DFT results

## (100) ordered Cd0.6Zn0.4Te surface (I-4m2, no. 119), film thickness 8.9 Å
r2SCAN results
ionization energy: 5.47 eV

## Ga2Mg2S2Se3 (P-3m1, no. 164), two-dimensional structure, 2 monolayers
r2SCAN+D3(BJ) results
ionization energy: 5.12 eV

## Mn6Al11Tl intermetallic (P-1, no. 2), long dopant–dopant distance
r2SCAN results
remark: not the ground state
shortest distance between the two Tl atoms: 4.587 Å

## sodium gold cobalt oxide Na2AuCoO4 (Amm2, no. 38), (010)-oriented surface, film thickness 9.0 Å
HSE06 results
remark: not the ground state
largest spin moment on one atom: 1.750 μB

## palladium cadmium phosphide Pd5CdP (P4/mmm, no. 123), S_P, sublattice concentration 1/4
r2SCAN+SOC results
density of states within about 0.4 eV of the Fermi level: 0.339 states/eV per atom

## francium rubidium tantalum telluride FrRb2TaTe4 (I-42m, no. 121), Va_Ta^0, 32-atom supercell, elemental reference states
r2SCAN+D3(BJ)-ATM results
defect formation energy: 4.61 eV

## (001) NaCl-type TmSb surface, film thickness 12.2 Å
PBEsol results
net moment: 0.78 μB/atom

## PtPd2Ti3Ge2Si (Amm2, no. 38)
r2SCAN results
density: 8.757 g/cm³
mean distance to the nearest neighbour: 2.547 Å
lattice constant a: 3.709 Å
lattice constant b: 11.36 Å
lattice constant c: 6.524 Å
mean distance from Pd to its 4 nearest neighbours: 2.485 Å

## scandium platinum germanide ScPt2Ge (Cmcm, no. 63)
PET-OMAD-S (machine-learned potential) results
energy of formation: -1.01 eV/atom

## potassium bismuth oxide KBiO2 (C2/c, no. 15)
r2SCAN results
volume: 19.1 Å³/atom
experiment: volume = 18.92 Å³/atom (diffraction)

## palladium silver antimonide Pd2AgSb, film, in (110) orientation,, ~9 Å thick, indexed on the ordered crystal's axes
mBEEF results
remark: doubtful
density of states within about 0.2 eV of the Fermi level: 0.470 states/eV per atom

## Al2SrGe2O8 (P-3, no. 147)
r2SCAN+D3(BJ)-ATM results
mean electron mass: 0.44 m_e

## HfAu4Ga intermetallic, film, in (100) orientation,, ~7 Å thick ({110} of the parent tetragonal lattice), outermost Au replaced by Ni
HSE06 results
work function: 4.07 eV

## lead tin mercury telluride Pb2SnHgTe4 (P2/m, no. 10)
HSE06 results
calculated band gap: 0.00 eV

## Zr3Ti2Zn intermetallic (P4/mmm, no. 123), (110)-oriented surface, film thickness 8.6 Å
r2SCAN results
work function: 3.96 eV

## Pb2SO5 (C2/m)
PBEsol results
mean electronic relative permittivity: 4.133
long-wavelength refractive index (mean over directions): 2.033
experiment: refractive index = 1.928 (visible-light mineral optics)

## FePt2 (I4/mmm), (001) surface, 22.6 Å film
LDA results
density of states within about 0.2 eV of the Fermi level: 0.840 states/eV per atom
spin polarisation near the Fermi level: -20.92 %
largest spin moment on one atom: 2.975 μB

## gallium bismuth selenide Ga8BiSe7 (C2/m, no. 12), near pair
HSE06+D3(BJ) results
calculated gap between filled and empty levels: 0.534 eV

## SnMgAt4 (C2/m, no. 12), two-dimensional structure, 2 monolayers
PET-MAD-S 1.6+D3(BJ) (machine-learned potential) results
cleavage energy: 0.20 J/m2

## K2Pb2O3 (I213), neutral K vacancy, 28-atom cell
r2SCAN results
calculated widest gap near the Fermi level: 2.003 eV
calculated gap between filled and empty levels: 0.000 eV

## ordered Mg0.5Cd0.5S0.75Se0.25 (Cm, no. 8), Mg_i^0, periodic cell with 32 atoms
TPSSh results
calculated gap between filled and empty levels: 1.180 eV

## Pt3TeSe3S2 (Cm, no. 8)
TM results
density of states within about 0.4 eV of the Fermi level: 0.221 states/eV per atom

## VMo4Ir5 intermetallic (P4/mmm, no. 123)
PBEsol results
lowest optical phonon at the zone centre (negative if imaginary): 57.21 cm⁻¹

## titanium tungsten carbide Ti4W4C5 (R3m, no. 160), Hf_Ti (3-fold site), sublattice concentration 1/8
r2SCAN results
lattice constant a: 6.053 Å
lattice constant c: 14.80 Å
mean distance from the doped site to its 3 nearest neighbours: 2.210 Å
change in volume per atom: 1.210 %